Calculated properties

HgNiO2 (R-3m) was studied in r2SCAN+U, where its effective hole mass parallel to the ab plane equals 3.7 mₑ and its mh* (∥ c) equals 1.6 mₑ.
Within r²SCAN, intermetallic MoPd12Zn3 (P4/mmm, No. 123) is found to have an imaginary part of the interband dielectric function at 0.5 eV of 110, an imaginary part of the interband dielectric function at 0.75 eV of 90, an imaginary part of the interband dielectric function at 1 eV of 53, an imaginary part of the interband dielectric function at 1.25 eV of 41, an imaginary part of the interband dielectric function at 1.5 eV of 44 and an imaginary part of the interband dielectric function at 2 eV of 20.
Within r²SCAN, Y6C2PS3 (C2/m, No. 12) is found to have an occupied S 3p band centre relative to EF of -4.66 eV.
Within r²SCAN, hafnium platinum aluminum silicide (Hf3PtAl3Si2) (P-62m, No. 189) is found to have a mean Bader charge on hafnium atoms of 1.42 e, a mean Bader charge on platinum atoms of -3.89 e, a mean Bader charge on aluminum atoms of 1.62 e and a mean Bader charge on silicon atoms of -2.62 e.
intermetallic WCr7 (R-3m, No. 166) was studied in r²SCAN, where its tungsten 5d occupation number per atom equals 5.0, its occupied W 5d band centre relative to EF equals -2.89 eV, its chromium 3d occupation number per atom equals 5.0 and its occupied Cr 3d band centre relative to EF equals -2.51 eV.
Within r²SCAN, SrNbTeO6 (P-31c, No. 163) is found to have an imaginary part of the interband dielectric function at 3 eV of 0.03 and an imaginary part of the interband dielectric function at 5 eV of 2.6.
Within r2SCAN+rVV10, tantalum palladium telluride (TaPdTe2) (P2_1/c, No. 14) is found to have a ρλ along the worst axis of 103 ×10⁻¹⁶ Ω m².
Within r²SCAN, cobalt arsenide (Co3As) (Cmcm, No. 63) is found to have a ρλ along the worst axis of 26.3 ×10⁻¹⁶ Ω m² and a spin polarization P of the electric current of 73 %.
Within r²SCAN, the 99Ru Mössbauer effect in intermetallic Ti3RuPd2 (P4/mmm, No. 123) is found to have a Ru IS vs. Ru metal of 0.11 mm/s, a Ru Mössbauer quadrupole coupling constant e²qQ of 0.18 mm/s, an electric field gradient Vzz at Ru of 2.28 ×10²¹ V/m² and an EFG asymmetry parameter η at the Ru site of 0.00.
intermetallic Mg3Zr2Pt2 (R-3m, No. 166) was studied in r²SCAN, where its imaginary part of the interband dielectric function at 0.5 eV equals 54, its imaginary part of the interband dielectric function at 0.75 eV equals 30, its imaginary part of the interband dielectric function at 1 eV equals 27, its imaginary part of the interband dielectric function at 1.25 eV equals 26, its imaginary part of the interband dielectric function at 1.5 eV equals 14 and its imaginary part of the interband dielectric function at 2 eV equals 18.
Ac2ZrP2N6 (R-3m) was studied in r²SCAN, where its effective hole mass parallel to the ab plane equals 1.2 mₑ and its mh* (∥ c) equals 0.46 mₑ.
TlVTeO6 (P312, No. 149) was studied in r²SCAN, where its minimum V–O interatomic distance equals 1.88 angstrom, its minimum Te–O interatomic distance equals 1.93 angstrom and its minimum Tl–O interatomic distance equals 2.83 angstrom.
Within r²SCAN, intermetallic Fe4CoAl5 (P4/mmm, No. 123) (remark: metallic, and in good metals electrons carry most of the heat) is found to have a ratio of bulk to shear moduli (K/G) of 1.48, a longitudinal sound velocity of 6.98 km s⁻¹, a speed of sound (transverse waves) of 4.17 km s⁻¹, an average sound velocity of 4.61 km s⁻¹, a Debye temperature TD of 595 K and a κL,min of 1.6 W m-1 K-1.
lanthanum manganese rhodium germanide (La2MnRh3Ge4) (P-4m2, No. 115) was studied in r²SCAN, where its computed band-gap energy equals 0.00 eV.
Within r²SCAN, MgNi2In2 (Pmmn) is found to have an avg. Bader vol. (Mg) of 6.0 Å^3, an avg. Bader vol. (Ni) of 18.1 Å^3 and an avg. Bader vol. (In) of 22.0 Å^3.
Ca5Au4Ge (P4/mmm) was studied in r²SCAN, where its Fermi-level DOS including spin-orbit effects equals 0.57 per eV per atom.
Within r2SCAN+rVV10, magnesium indium gallium telluride (MgInGaTe4) (I-4, No. 82) is found to have a conduction-band effective mass parallel to the ab plane of 0.45 mₑ and a me*[001] of 0.81 mₑ.
KZnSbS3 (P2_1/m, No. 11) was studied in r2SCAN+rVV10 shifted to the HSE06 gap, where its computed E_onset − Eg equals 0.14 eV, its direct absorption onset at α = 10 μm⁻¹ equals 3.21 eV, its direct absorption coefficient at 589 nm equals 0.00 per μm and its maximum theoretical PV efficiency for a 0.5-micrometer-thick absorber (direct absorption only) equals 7.7 %.
Within r²SCAN, intermetallic Er2Pd2In (P4/mbm, No. 127) is found to have a width of the energy range where the principal components of Re ε differ in sign of 0.00 eV and an avg. Im ε_inter for λ from 800 to 2500 nm of 43.
magnesium indium vanadium nitride (Mg2InVN4) (Pmn2_1, No. 31) was studied in r²SCAN, where its electric field gradient Vzz at Mg equals 0.50 ×10²¹ V/m², its EFG asymmetry parameter η at the Mg site equals 0.98, its size of the Mg NMR quadrupolar coupling CQ equals 2.42 MHz, its highest zero-field quadrupole resonance frequency of the Mg nuclei equals 0.642 MHz, its electric field gradient Vzz at In equals -3.43 ×10²¹ V/m² and its EFG asymmetry parameter η at the In site equals 0.91.
Cs2CaEuBi2 (P-4m2) was studied in HSE, where its computed band-gap energy equals 1.49 eV.
Within r²SCAN, intermetallic Rh2Zn2Ga (P4/mbm, No. 127) is found to have an unscreened Drude ħω_p of 4.77 eV, a minimum unscreened plasma energy over polarizations of 2.82 eV, a lowest bulk plasmon energy of 13.80 eV, a solar absorptance at zero transmittance of 46 %, a VLT (10 nm film) of 31 % and a width of the energy range where the principal components of Re ε differ in sign of 0.77 eV.
cobalt gold silicide (Co4Au2Si7) (C2/m, No. 12) was studied in r²SCAN, where its reflectance at 450 nm equals 42 %, its reflectance at 550 nm equals 44 %, its reflectance at 633 nm equals 50 % and its reflectance at 650 nm equals 50 %.
C12H16FNO4 (P-1) was studied in r2SCAN+rVV10, where its computed band-gap energy equals 3.81 eV.
Within r²SCAN, intermetallic VPd6Cu5 (Cmmm, No. 65) is found to have a compression modulus of 171 GPa.
intermetallic CaPtAl2 (Cmcm, No. 63) was studied in r²SCAN, where its reflectance at 450 nm equals 46 %, its reflectance at 550 nm equals 45 %, its reflectance at 633 nm equals 55 % and its reflectance at 650 nm equals 56 %.
potassium strontium americium oxide (K3Sr2AmO6) (C2/m, No. 12) was studied in HSE, where its computed band-gap energy equals 2.85 eV.
Within r²SCAN, PbTa3(PO4)6 (R3, No. 146) is found to have a conduction-band effective mass of 6.40 mₑ.
intermetallic Ca4Rh2Zn3 (C2/m, No. 12) was studied in r²SCAN, where its elastic constant C11 equals 65.7 GPa, its elastic constant C12 equals 40.6 GPa, its elastic constant C13 equals 25.2 GPa, its elastic constant C22 equals 82.5 GPa, its elastic constant C23 equals 33.0 GPa and its elastic constant C33 equals 63.6 GPa.
Within r2SCAN+rVV10, C7H8CuN4S2 (P-1) is found to have a mean atomic volume of 10.7 A^3/atom. Experimentally, it has a volume of 11.05 Å³/atom (100 K, diffraction).
K2Au2P2Se6 (C2/m, No. 12) was studied in r2SCAN+rVV10 shifted to the HSE06 gap, where its computed E_onset − Eg equals 0.32 eV, its direct absorption onset at α = 10 μm⁻¹ equals 2.85 eV, its direct absorption coefficient at 589 nm equals 1.4 per μm and its maximum theoretical PV efficiency for a 0.5-micrometer-thick absorber (direct absorption only) equals 16.4 %.
Within r2SCAN+rVV10, CsLaTe2 (R-3m) is found to have a computed smallest direct band-gap energy Eg,dir of 2.33 eV and a computed band gap with SOC of 1.64 eV.